HSE06 run on SrMn2F6 (P-31m, no. 162) finished: largest on-site spin moment = 4.642 Bohr magnetons
PBEsol run on AgTl5 (P4/mmm, no. 123) finished: lowest ω_opt(Γ) (< 0 if imaginary) = 17.31 cm-1
MACE-MPA-0 (machine-learned potential) run on GeSiC (I-4m2, no. 119), under biaxial strain of +3% in the (001) plane (remark: doubtful: it relaxed to a cell whose proportions differ from the given one's by over 8%) finished: volume per atom = 14.5 Å³ per atom
r2SCAN run on HgZn3SSe3 (Cm, no. 8), under biaxial strain of -1.2% in the (001) plane finished: a-axis lattice constant = 13.26 Å, b lattice parameter = 3.976 Å, unit-cell parameter c = 7.116 Å, density = 5.966 g/cm³, average nearest-neighbor distance = 2.414 Å, minimum distance from Zn to its nearest neighbors = 2.331 Å
PBEsol+DMFT run on Ti2Ag3 (P4/nmm, no. 129) finished: largest long-lived d-shell local moment in the paramagnetic state = 0.629 Bohr magnetons, largest instantaneous d-electron local moment = 1.786 Bohr magnetons, ratio of the quasiparticle effective mass to the band mass = 1.637
MACE-MPA-0 (machine-learned potential) run on AgAuSn8 (C222) finished: volume per atom = 26.3 Å³ per atom
N12 run on LaGe4C4 (P-6m2, no. 187) finished: volume per atom = 19.4 Å³ per atom
rSCAN run on Cd2As2O7 (P-1, no. 2) finished: CBM effective mass = 0.30 m0
PBEsol run on BaVS3 (Pm-3m, no. 221), P = 2 GPa (remark: doubtful) finished: largest on-site spin moment = 0.289 Bohr magnetons
HSE06 run on NaPuCO5 (P63/mmc, no. 194), under biaxial strain of +1.2% in the (11-20) plane finished: largest on-site spin moment = 2.431 Bohr magnetons
revPBE0 run on Cu2HgZrS2Te2 (C2), -2.25% uniaxial strain along [001] finished: theoretical direct band gap = 1.872 eV
LDA run on FePd2Ga (P4/mmm) finished: lowest ω_opt(Γ) (< 0 if imaginary) = 88.19 cm-1
PBEsol+U+SOC run on YVO3 (Pm-3m, no. 221) (remark: doubtful) finished: largest on-site spin moment = 0.371 Bohr magnetons; vs expt.: YVO3 (low-temperature perovskite phase (below 75 K), Pnma): ordered moment = 1.72 μB (single crystal, for V, neutron diffraction magnetic refinement)
AM05+SOC run on HfMnGa (I4mm, no. 107) finished: theoretical band gap = 0.00 eV
HSE06 run on Ti6Ga2S (Fm-3m) (remark: doubtful: the gap is so narrow that the bands may be crossed or inverted) finished: theoretical direct band gap = 0.072 eV
EAM (force field) run on Fe10CoPt (P-1) finished: shear modulus (VRH average) = 83.51 GPa, Hill Young's modulus E_H = 219.1 GPa, ν (Hill average) = 0.312, polycrystalline longitudinal elastic wave velocity v_l = 5.595 km/s, isotropic aggregate V_S = 2.927 km/s, elastic Debye temperature θ_D = 431.4 K
HSE06 run on CsYS2 (R-3m, no. 166) finished: density = 4.092 g/cm³, average nearest-neighbor distance = 2.949 Å, a-axis lattice constant = 4.086 Å, unit-cell parameter c = 24.07 Å, ⟨d⟩ from the Y site to its 6 NNs = 2.772 Å
r2SCAN run on Ti4AlC2N3 (R3m, no. 160) finished: reflectance at 589 nm = 23.84 %, refractive index at 589 nm = 2.387, Im(ñ) at 589 nm = 1.032, refractive index at 193 nm = 2.118, Im(ñ) at 193 nm = 1.958
r²SCANh run on In6Al3GaP10 (Pm, no. 6), under biaxial strain of -1.5% in the (100) plane finished: theoretical direct band gap = 2.028 eV
MACE-MPA-0 (machine-learned potential) run on Y2NiAl4Si2 (I4/mmm) finished: enthalpy of formation = -0.62 eV per atom
MS0 run on Pd2AgSb (P4/mmm, no. 123) finished: volume per atom = 16.7 Å³ per atom
r2SCAN run on Mn2Sn (P-62m, no. 189), AFM, alternating (0001) planes (remark: doubtful: it includes the strain energy of another functional's geometry) finished: ΔE vs. FM start = 37.81 meV per Mn atom
SevenNet-0 (machine-learned potential) run on VMn3Se6 (R-3, no. 148), under biaxial strain of -0.8% in the (0001) plane finished: strain energy per atom = 0.658 meV atom⁻¹, average of the two in-plane principal stresses (tension taken as positive) = -0.624 GPa
HSE06+D3 run on ScSeCl (Pmmn, no. 59) finished: theoretical direct band gap = 2.436 eV, median energy of optical transitions = 6.499 eV